Calculated properties

## chalcopyrite ZnSiN$_2$, under biaxial strain of +2.4% in the (001) plane, other dimensions fixed
r2SCAN results
computed E$_g$^dir: 3.591 eV

## ordered Ga$_{0.5}$Al$_{0.5}$N [P$\bar{4}$m2, tetragonal], under biaxial strain of +0.8% in the (001) plane
HLE16 results
computed E$_g$^dir: 3.459 eV

## ordered Mg$_{0.25}$Cd$_{0.25}$Hg$_{0.5}$S [I$\bar{4}$2m, tetragonal]
PBE0 results
computed E$_g$^dir: 2.343 eV

## CuLu$_3$O$_6$ [P$\bar{1}$, triclinic], +2% uniaxial strain parallel to [100]
HSE06 results
computed E$_g$^dir: 2.483 eV
strain energy per atom: 2.686 meV/atom
uniaxial stress (tension positive): 3.449 GPa

## CdZn2S2Se [C222], +1.5% biaxial strain in the (001) plane
HSE06 results
computed E$_g$^dir: 1.782 eV
strain energy per atom: 3.145 meV/atom
mean biaxial stress (tension positive): 1.618 GPa

## Al$_2$Ga$_2$BP$_5$ [R3m, rhombohedral], constrained to the Ga$_2$Al$_2$BAs$_5$ lattice
HSE06 results
computed E$_g$^dir: 1.307 eV

## rutile HfO$_2$ [P4$_2$/mnm, tetragonal], under biaxial strain of +2% in the (001) plane
LDA results
computed E$_g$^dir: 3.707 eV
experimental value: unstrained HfO2 (phase not stated): smallest direct gap 5.9 eV

## scheelite-type VScO$_4$, under biaxial strain of +1.5% in the (001) plane
HSE06 results
computed E$_g$^dir: 3.942 eV
experimental value: unstrained VScO4 (I41/amd): optical gap 3.49 eV (77 K, lowest band of the luminescence excitation spectrum)